Computed values

We ran r2SCAN on Pd2NiSn in P4/mmm, no. 123 (remark: without LO-TO splitting) and found that its highest zone-center phonon frequency is 217 cm⁻¹.

When NiCO3 in R-3c (+2% uniaxial strain along [1-100]) is calculated with LDA+U (remark: not the ground state; doubtful), the mean electron effective mass is 2.66 electron masses.

When Ba2MnZn2As2O2 in I4/mmm, no. 139 (ferromagnetic configuration) is calculated with r2SCAN, the net magnetic moment is 0.54 μB per atom.

When MgCdZn2O4 in Pm, no. 6 is calculated with PBEsol (remark: doubtful: the k-mesh, or the interpolation on it, may be too coarse), the static dielectric constant is 9.8.

When KNaCu2TeSe in P-3m1, no. 164 ([11-20]–[1-100] shear strain: +1.8%) is calculated with PBEsol, the energy relative to the unstrained cell is 0.565 meV/atom and the shear stress is 0.500 GPa.

We ran r2SCAN on In2AlN2As in Cm, no. 8 and found that its volume is 16.9 Å³ per atom.

In experiments on Fe (Fm-3m), the volume is 11.89 Å³/atom (diffraction). We ran SevenNet-l3i5 (machine-learned potential) on fcc Fe in Fm-3m and found that its volume is 10.7 Å³ per atom.

When ScWO4 in Cmmm, no. 65 is calculated with PBEsol, the density of states within about 0.2 eV of the Fermi level is 0.342 states/eV per atom, the shear modulus (Hill average) is 88.27 GPa, the Young's modulus (Hill average) is 232.8 GPa, the Poisson's ratio (Hill average) is 0.319, the longitudinal speed of sound in a polycrystal is 6.858 km/s and the transverse speed of sound in a polycrystal is 3.539 km/s.

We ran r2SCAN+D3(BJ) on In4TeSeS2 in P1, no. 1 (Cm site ordering, fraction of unlike pairs = 60%) and found that its energy relative to the Cm order with 50% unlike pairs is -2.428 meV/atom.

When Mn2Fe3AlS8 in R-3m, no. 166 is calculated with PBEsol, the density of states within about 0.4 eV of the Fermi level is 0.770 states/eV per atom, the spin polarisation near the Fermi level is 43.33 % and the largest spin moment on one atom is 3.525 μB.

We ran r2SCAN on CoMn in P4/mmm, no. 123 (remark: doubtful: the cell isn't fully relaxed) and found that its formation energy is 0.06 eV per atom.

We ran PET-MAD-S 1.6 (machine-learned potential) on Pb2Sn4CdHgTe8 in Fmmm, no. 69 and found that its volume is 32.1 Å³ per atom.

We ran rVV10 on C7H5Br2NO2 in P-1 (at 3 GPa) (remark: doubtful) and found that its hole mass (harmonic mean over directions) is 2.697 m_e.

Measurements on C8H4Cl2N2 (C2/c) find a volume of 12.25 Å³/atom (120 K, diffraction). When C8H4Cl2N2 in C2/c, no. 15 is calculated with r2SCAN+D3(BJ), the volume is 12.0 Å³ per atom.

When In3As2Sb in P-3m1 (+2.4% uniaxial strain along [0001]) is calculated with r2SCAN, the lattice constant a is 4.036 Å, the lattice constant c is 10.63 Å, the density is 6.821 g/cm³, the mean distance to the nearest neighbour is 2.865 Å, the shortest distance from Sb to its first shell of neighbours is 3.115 Å and the longest distance from Sb to its first shell of neighbours is 3.115 Å.

We ran rev-vdW-DF2 on MgFeO2 in P4/mmm, no. 123 and found that its density of states within about 0.4 eV of the Fermi level is 0.617 states/eV per atom, its spin polarisation near the Fermi level is -74.37 % and its largest spin moment on one atom is 3.549 μB.

When Sn5OTe4 in R-3m, no. 166 is calculated with HSE06, the calculated band gap is 0.00 eV.

We ran r2SCAN on Pb5MgSe6 in C2/m, no. 12 (remark: doubtful) and found that its mean electron effective mass is 0.20 electron masses.

When SrTl2MoWO8 in R3m, no. 160 is calculated with HSE06, the formation energy is -2.04 eV per atom.

In the lab, NaBF4 (Cmcm) shows a formation enthalpy of -1844.7 kJ/mol (298 K). When ferruccite (sodium borofluoride) is calculated with PET-MAD-S 1.6 (machine-learned potential), the formation energy is -3.20 eV per atom.

We ran BEEF-vdW on Au2SnBi in P-3m1, no. 164 and found that its density of states within about 0.4 eV of the Fermi level is 0.442 states/eV per atom and its energy relative to the P3m1 order is 0.660 meV/atom.

In the lab, HgIn2Se4 (I-4) shows a band gap of 1.58 eV (experimental column of Table 2). We ran HSE06@PBE on HgIn2Se4 in I-4 and found that its calculated band gap is 1.30 eV.

We ran PET-OMAD-S (machine-learned potential) on Ta5Nb4 in Fmmm, no. 69 (uniaxial [010] strain of -2.25%) and found that its volume is 17.6 Å³ per atom.

When AuPAs in P213 is calculated with PBEsol, the volume is 18.6 Å³ per atom.

We ran optB88-vdW on NiTi2Te4 in C2/m, no. 12 and found that its density of states within about 0.2 eV of the Fermi level is 0.619 states/eV per atom.

When Cu2ScAlSe4 in Aem2, no. 39 is calculated with PBEsol, the calculated smallest direct gap is 0.272 eV.

When LuCu4Al8 in I4/mmm, no. 139 is calculated with r2SCAN, the formation energy is -0.32 eV per atom.

We ran LDA on NbCu2 in Immm, no. 71 and found that its volume is 13.0 Å³ per atom.

We ran MS1 on Ga2BiSbO8 in Immm, no. 71 and found that its calculated band gap is 0.18 eV.

When L12 Pt3Sn in Pm-3m is calculated with r2SCAN+SOC, the density of states within about 0.2 eV of the Fermi level is 0.331 states/eV per atom and the mean Fermi velocity is 2.594 10⁵ m/s.

We ran r2SCAN on LaYAl2O6 in Imm2, no. 44 (at a pressure of 6 GPa) (remark: doubtful) and found that its hole mass (harmonic mean over directions) is 1.057 m_e.

We ran LDA on RbCrSe2 in R-3m (spins up-up-down-down) and found that its calculated band gap is 0.80 eV.